Simulation summary

RbPdAuCl6 (Cm) by r²SCAN+rVV10 -> V/N 27.0 Å³/atom
TiNb2Sn (Ama2) by r²SCAN -> V/N 18.4 Å³/atom
K3NaNp2O6 (C2/c) by r²SCAN+U -> V/N 16.6 Å³/atom
Ca3MgIr3 (Cmcm) by r²SCAN -> V/N 22.2 Å³/atom
C15H16INORu (P-1) by r²SCAN+rVV10 -> V/N 10.0 Å³/atom
YInSeS (P-6m2) by r²SCAN+rVV10 -> V/N 26.6 Å³/atom
BiCoRhO6 (P312) by r²SCAN+U -> V/N 11.3 Å³/atom
LiTl(IO3)4 (P-1) by r²SCAN+rVV10 -> V/N 15.1 Å³/atom
CeMoO4Br (Pc) by r²SCAN+U -> V/N 16.5 Å³/atom [experiment: volume 16.33 Å³/atom (296 K, diffraction)]
Au3Bi (Pmmn) by r²SCAN -> V/N 21.0 Å³/atom
K3Mo(PO4)2 (P-3m1) by r²SCAN+U -> V/N 14.0 Å³/atom
Ti2MoS4 (C2/m) by r²SCAN -> V/N 17.1 Å³/atom